First-principles data

At the DFT-r2SCAN level, monoclinic HfZr4Rh in No. 12 shows a color coordinate L* of 80, a CIELAB a* of 1, a b* of 4 and a CIE 1976 a,b chroma of 4. At the DFT-r2SCAN level, orthorhombic Y3Co4 in No. 71 shows a mean Bader basin volume V_Bader of Y of 16.8 Å³ and a mean Bader basin volume V_Bader of Co of 21.3 Å³. At the DFT-r2SCAN level, orthorhombic FeCoNi2 in No. 65 shows an EFG tensor eigenvalue V_zz for Ni of -0.82 ×10²¹ V/m², a (V_xx − V_yy)/V_zz at the Ni site of 0.55, an absolute value of the nuclear quadrupole coupling constant of nickel of 3.20 MHz and a highest ν_NQR(Ni) of 1.68 MHz. At the DFT-r2SCAN level, tetragonal Sr2RhInN in No. 123 shows a Rh 4d electron count per atom (filled states) of 8.0, an occupied Rh 4d band centre relative to E_F of -2.72 eV, an In 5s electron count per atom (filled states) of 1.6, an occupied In 5s band centre relative to E_F of -5.49 eV, an In 5p electron count per atom (filled states) of 2.7 and an occupied In 5p band centre relative to E_F of -1.36 eV. At the r2SCAN+rVV10 level, tetragonal magnesium indium selenide (MgIn2Se4) in No. 121 shows a closest Mg–Se contact distance of 2.58 Å and a closest In–Se contact distance of 2.60 Å. At the r2SCAN shifted to the HSE06 gap level, Na2ThGeS4 in P2/m shows a RI (long-wavelength limit) of 2.54, an electronic dielectric constant of 6.44, a real refractive index (589 nm) of 2.75, a Δn (long-wavelength limit) of 0.279, a birefringence at 589 nm of 0.379 and a direct optical absorption onset E_onset at 1 μm⁻¹ of 2.96 eV. At the DFT-r2SCAN level, SrNbO3 in Pnma shows a reflectance at 450 nm of 3 %, a reflectance at 550 nm of 18 %, a reflectance at 633 nm of 76 % and a reflectance at 650 nm of 79 %. According to DFT-r2SCAN, orthorhombic Nd2AuP3 in No. 62 has a real dielectric function ε_1(633 nm) of 12 and an imaginary dielectric function ε_2(633 nm) of 15. According to DFT-r2SCAN, tetragonal manganese thiogallate (MnGa2S4) in No. 121 has an electron effective mass for density of states calculations of 0.35 m₀, a CB effective density of states at room temperature of 5.2e+18 cm⁻³, an E(next same-spin CB) − E(lowest CB) of 0.24 eV, a m_h* of 0.94 m₀, a m_h* (DOS) of 1.8 m₀ and an effective density of states in the valence band at room temperature of 6.2e+19 cm⁻³. According to DFT-HSE06, triclinic C15H20O3 in No. 2 has a theoretical direct gap E_g^dir of 5.29 eV and a theoretical band gap including spin-orbit coupling of 5.25 eV. According to DFT-r2SCAN, rhombohedral Sc4Ni2PdCu in No. 166 has a mean Bader basin volume V_Bader of Sc of 11.0 Å³, a mean Bader basin volume V_Bader of Ni of 21.2 Å³, a mean Bader basin volume V_Bader of Pd of 24.7 Å³ and a mean Bader basin volume V_Bader of Cu of 20.8 Å³. According to r2SCAN+rVV10, triclinic C19H20INO3 in No. 1 has an electron effective mass for density of states calculations of 4.2 m₀, a CB effective density of states at room temperature of 2.1e+20 cm⁻³, a spacing of the two lowest CBs of 1.11 eV, a m_h* of 1.8 m₀, a m_h* (DOS) of 4.7 m₀ and an effective density of states in the valence band at room temperature of 2.5e+20 cm⁻³. At the DFT-r2SCAN level, hexagonal Ca2TiIr3 in No. 194 shows a heat of formation of -0.7 eV/atom. According to DFT-r2SCAN, tetragonal LaZn2Al2 in No. 139 has an EFG tensor eigenvalue V_zz for La of 6.21 ×10²¹ V/m², a (V_xx − V_yy)/V_zz at the La site of 0.00, an absolute value of the nuclear quadrupole coupling constant of lanthanum of 30.9 MHz, a highest ν_NQR(La) of 6.63 MHz, an EFG tensor eigenvalue V_zz for Zn of 0.11 ×10²¹ V/m² and a (V_xx − V_yy)/V_zz at the Zn site of 0.00. At the DFT-r2SCAN level, monoclinic NiIr5Ga6 in No. 10 shows a color coordinate L* of 75, a CIELAB a* of 2, a b* of 4 and a CIE 1976 a,b chroma of 5. At the DFT-r2SCAN level, orthorhombic Hf4InSn in No. 65 shows an average partial charge on hafnium by Bader partitioning of 0.51 e, an average partial charge on indium by Bader partitioning of -0.70 e and an average partial charge on tin by Bader partitioning of -1.07 e. According to DFT-r2SCAN, tetragonal Mg2Rh2Ge in No. 127 has an absorptive part of the interband relative permittivity at 0.5 eV of 15, an absorptive part of the interband relative permittivity at 0.75 eV of 15, an absorptive part of the interband relative permittivity at 1 eV of 13, an absorptive part of the interband relative permittivity at 1.25 eV of 7.1, an absorptive part of the interband relative permittivity at 1.5 eV of 8.9 and an absorptive part of the interband relative permittivity at 2 eV of 13. According to DFT-HSE06, triclinic KLi2ReBr8 in No. 2 has a theoretical energy band gap of 0.8 eV. According to DFT-r2SCAN, monoclinic Fe2Ni3 in No. 12 has an absorption cross section per particle volume (C_abs/V) for a small sphere immersed in water, 400 to 700 nm of 13 μm²/μm³ and an absorption cross section per particle volume (C_abs/V) for a small sphere immersed in water, 700 to 1350 nm of 4.6 μm²/μm³. According to DFT-r2SCAN, K(IF5)2(HF2) in I4/mcm has a volume of 16 A^3/atom. Measurements on it find a volume of 15.53 Å³/atom (113 K, diffraction). At the DFT-HSE06 level, CdPdPt2O6 in Cmmm shows a theoretical energy band gap of 2.0 eV. At the DFT-r2SCAN level, monoclinic Cu2ZrTeSeS in No. 12 shows a volume of 23 A^3/atom. At the DFT-HSE06 level, Cs2KNp3O12 in R-3m shows a theoretical direct gap E_g^dir of 2.75 eV, a theoretical band gap including spin-orbit coupling of 2.32 eV and a theoretical SOC-corrected minimum direct gap of 2.32 eV. According to DFT-r2SCAN, tetragonal MgRhPtSn in No. 119 has a resistivity–mean free path product along the worst axis of 21.8 ×10⁻¹⁶ Ω m².